BaMgAu2Zn (C2)
functional: SevenNet-l3i5 (machine-learned potential)
E_f: -0.6 eV/atom

Zr3N (P-31c)
functional: MACE-MPA-0 (machine-learned potential)
E_f: -0.9 eV/atom

CHf2 (10-11) surface (R-3m, no. 166), 11.1 Å thick layer
functional: PBEsol
average DOS within approximately ±0.2 eV of the Fermi level: 0.649 states/eV per atom

Pt3SSe3Te2 (Cm, no. 8), Bi incorporated on the Te sublattice (site 2 of 2), substitution level 1/12
functional: rev-vdW-DF2
average DOS within approximately ±0.4 eV of the Fermi level: 0.255 states/eV per atom

Ge2SSe (P21/c), sheet, 1 layer
functional: r2SCAN+rVV10
remark: doubtful: it relaxed to a cell whose proportions differ from the given one's by over 8%
computed minimum direct band gap: 1.921 eV
observed: bulk Ge2SSe (alloy, Pnma): smallest direct gap = 1.38 eV (polarised absorption and photoreflectance)

Ta2W3S10 (Cm)
functional: r²SCAN
remark: doubtful: it includes the strain energy of another functional's geometry
E_f: -1.0 eV/atom

CaNi4Si2 (001) surface (P4_2/mnm, no. 136), 3.6 Å thick layer
functional: r²SCAN
average nearest-neighbor distance: 2.308 angstrom
film thickness (nucleus to nucleus): 2.641 angstrom
min. internuclear distance: 2.198 angstrom

stannite-type Cu2Se4SnZn, W incorporated on the Sn sublattice, substitution level 1/4
functional: r²SCAN
remark: doubtful: the moment doesn't fit the electron count, so bands are partly filled on this k-mesh
total spin moment ms of the cell: 1.9 Bohr magnetons
maximum site-projected spin moment: 1.229 Bohr magnetons

CuTe2Zn (11-20) surface (P3m1, no. 156), 4.1 Å thick layer
functional: r²SCAN
average nearest-neighbor distance: 2.478 angstrom
film thickness (nucleus to nucleus): 3.125 angstrom
min. internuclear distance: 2.443 angstrom

B3GaN4 (P-43m, no. 215)
functional: PBEsol
K0: 316 GPa

K2AuAgO4 (Amm2)
functional: HSE06
computed minimum direct band gap: 2.867 eV

Ga3Sr3Zn8 (P-1, no. 2), neutral Sr vacancy (next to 4 Ga and 12 Zn), 28-atom host supercell, chemical potentials taken from the elemental phases
functional: PBEsol
energy of formation: 2.2 eV